Sn2SbBr (P-6m2)
functional: PBEsol
bulk elastic modulus: 38 GPa

zinc-blende BiIn
functional: PBEsol
bulk elastic modulus: 36 GPa

HfNbO4 (I-4m2)
functional: MACE-MPA-0 (machine-learned potential)
bulk elastic modulus: 139 GPa

wurtzite MgO (P63mc, hexagonal)
functional: r²SCAN
bulk elastic modulus: 124 GPa
lab value: MgO (phase not stated): bulk modulus = 163.9 GPa (single crystal, 173 K, from single-crystal elastic constants)

C40 NbSi2 (P6222, hexagonal)
functional: PBE
bulk elastic modulus: 175 GPa
lab value: bulk modulus = 191.5 GPa (single crystal, resonant ultrasound spectroscopy)

CuNi7C2 (P4/mmm)
functional: PET-OMat-S (machine-learned potential)
bulk elastic modulus: 200 GPa

As3BiIn3P (Amm2, orthorhombic)
functional: PET-MAD-S 1.6 (machine-learned potential)
bulk elastic modulus: 52 GPa

HgSe3Te3Zn5 (P3m1, trigonal)
functional: Stillinger-Weber (force field)
bulk elastic modulus: 68 GPa

HfSi4V2W (Pm, monoclinic)
functional: PET-OMat-S (machine-learned potential)
bulk elastic modulus: 177 GPa

AlAs6Ga5 (Pm, monoclinic)
functional: GFN1-xTB (tight binding)
bulk elastic modulus: 51 GPa

NiPtRu2 (C2/m, monoclinic)
functional: PET-OMat-S (machine-learned potential)
bulk elastic modulus: 261 GPa

PPbSY (P4/mmm, tetragonal)
functional: PBE
bulk elastic modulus: 70 GPa